At the MACE-MPA-0 (machine-learned potential) level, intermetallic Ti₂Ru (P3̄m1) shows an average volume per atom of 15.1 Å3/atom. According to r²SCAN, ZrRhAs (zirconium rhodium arsenide) (F4̄3m) has an average volume per atom of 18.7 Å3/atom. At the WC level, AlBP₂ (R3m) (at 2 gigapascals) shows an average volume per atom of 15.6 Å3/atom. At the PET-OMat-S (machine-learned potential) level, CuNiO2 (C2/m) (+0.5% biaxial strain in the (001) plane) shows an average volume per atom of 10.0 Å3/atom. At the MS-PBEl level, intermetallic Ta₆CuSn (Pm3̄) shows an average volume per atom of 17.4 Å3/atom. According to Stillinger-Weber (force field), CdZn3S4 (R3m) has an average volume per atom of 21.0 Å3/atom. At the r²SCAN level, MgCd3O4 (P-43m) shows an average volume per atom of 15.2 Å3/atom. According to HSE, Ge₅C (P3m1) has an average volume per atom of 19.2 Å3/atom. At the GGA-PBEsol level, Ga5PBi2Sb2 (R3m) shows an average volume per atom of 28.0 Å3/atom. At the r²SCAN level, AgK₂OI (P4/mmm) shows an average volume per atom of 26.5 Å3/atom. At the GGA-PBEsol level, In₂CuAsSe₂ (I4̄m2) shows an average volume per atom of 25.4 Å3/atom. Measurements on Cs2PtC2 (P-3m1) find a volume of 28.71 Å³/atom (diffraction). According to PET-OMAD-S (machine-learned potential), Cs₂PtC₂ (cesium platinum carbide) (P3̄m1) has an average volume per atom of 28.0 Å3/atom. According to GGA-PBEsol, IrGe₂ (iridium germanide) (P6/mmm) has an average volume per atom of 15.8 Å3/atom. According to r2SCAN+SOC, intermetallic Hf₃Sc₂Zn (P4/mmm) has an average volume per atom of 21.3 Å3/atom. At the HSE level, Be₄Li₄AsP₃ (Imm2) shows an average volume per atom of 14.3 Å3/atom. According to optB88-vdW, Hg4ZnS5 (I-4m2) (+1% uniaxial strain along [100]) has an average volume per atom of 25.4 Å3/atom.